- NiZrF6 in Fm-3m, +1.5% biaxial strain in the (001) plane: r2SCAN meta-GGA calculated VBM–CBM gap 3.28 eV
- K2O (potassium monoxide) in Pnma: HSE06 hybrid DFT calculated VBM–CBM gap 3.62 eV
- Cs4AgI3 in Cmmm, at 8 GPa: HSE06 hybrid DFT calculated VBM–CBM gap 1.38 eV
- LiAu2Si in Fm-3m: WC calculated VBM–CBM gap 0.00 eV
- GaS in P63/mmc: rev-vdW-DF2 calculated VBM–CBM gap 0.00 eV; vs lab value: GaS (phase not stated): band gap = 2.5 eV (indirect, bulk)
- 3R-MoS2 in R3m, +1% uniaxial strain along [0001]: r2SCAN+rVV10 calculated VBM–CBM gap 1.07 eV
- Mg6GaSn in P4/mmm: optB88-vdW calculated VBM–CBM gap 0.00 eV
- VAu7 in Fm-3m: HSE06 hybrid DFT calculated VBM–CBM gap 0.00 eV
- NaScIn2Cl6 in R3: DD-PBE0 calculated VBM–CBM gap 5.08 eV
- In2GaAlP3As in Cm, on the lattice of In2GaAlP3Sb: HSE06 hybrid DFT calculated VBM–CBM gap 1.38 eV
- bixbyite indium sesquioxide, +3% biaxial strain in the (111) plane, other dimensions held: DD-r2SCANH calculated VBM–CBM gap 3.03 eV; vs lab value: unstrained In2O3 (cubic, Ia-3): band gap = 2.8 eV (direct)
- InGaAlP3 in P3m1, +1.5% biaxial strain in the (0001) plane: TASK calculated VBM–CBM gap 2.00 eV
- Hf2CuB2 in Cmmm: HSE06 hybrid DFT calculated VBM–CBM gap 0.00 eV
- ordered ZnSe0.5Te0.5 in P-4m2, +0.5% uniaxial strain along [001]: HSE06 hybrid DFT calculated VBM–CBM gap 1.95 eV; vs lab value: unstrained ZnSe0.5Te0.5 (alloy, F-43m): band gap = 2.3 eV
- NaBa4CuC2O10 in I-42m, at 3 GPa: DD-RSH-CAM calculated VBM–CBM gap 5.18 eV
- GaBNAs in Pmc21: BEEF-vdW calculated VBM–CBM gap 0.00 eV
- B3N2P in I-4m2: r2SCAN meta-GGA calculated VBM–CBM gap 1.64 eV
- ordered RhCd0.5Hg1.5 in Cmmm, -3% uniaxial strain along [010]: r2SCAN meta-GGA calculated VBM–CBM gap 0.00 eV
- ReRhCoSi in F-43m, on the lattice of MnRhCoSi: DFT (PBEsol) calculated VBM–CBM gap 0.00 eV
- Hf3Zn2In in P4/mmm, +1% uniaxial strain along [001], other dimensions held: OFR2 calculated VBM–CBM gap 0.00 eV
- BaScAgS2Se in Cmcm: GW (G0W0 from HSE06) calculated VBM–CBM gap 2.42 eV
- ScBiO3 in Cc, -1.5% biaxial strain in the (001) plane: DFT-LDA calculated VBM–CBM gap 2.47 eV
- Fe2Ga2Ge in C2/m: HSE06 hybrid DFT (remark: not the ground state) calculated VBM–CBM gap 0.00 eV
- CaVO2 in R-3m: HSEsol (remark: not the ground state) calculated VBM–CBM gap 1.50 eV
- ilmenite cadmium metastannate in R-3, +1.2% biaxial strain in the (10-10) plane: RS-DDH calculated VBM–CBM gap 3.23 eV; vs lab value: unstrained CdSnO3 (ilmenite, R-3): band gap = 3.07 eV
- Ga3P2Sb in Cm, on the lattice of Ga3As2Sb: DFT (PBEsol) calculated VBM–CBM gap 0.00 eV; vs lab value: Ga3P2Sb (alloy, F-43m): band gap = 1.65 eV (film)
- ZrSe2Br2 in C2/m, -3.6% biaxial strain in the (001) plane, other dimensions held: DFT-LDA calculated VBM–CBM gap 1.08 eV
- Mo3Rh2Ni in P-6m2: WC calculated VBM–CBM gap 0.00 eV
- Heusler TaCo2Al, -1.5% biaxial strain in the (001) plane: HSE06 hybrid DFT calculated VBM–CBM gap 0.00 eV
- K2NaAs in F-43m: PBE0-1/3 calculated VBM–CBM gap 2.36 eV
- KRb3Pd2H4 in Amm2: HSE06 hybrid DFT calculated VBM–CBM gap 1.57 eV
- Ba2CaB2Se4S2 in P-1: HSE06 hybrid DFT calculated VBM–CBM gap 2.76 eV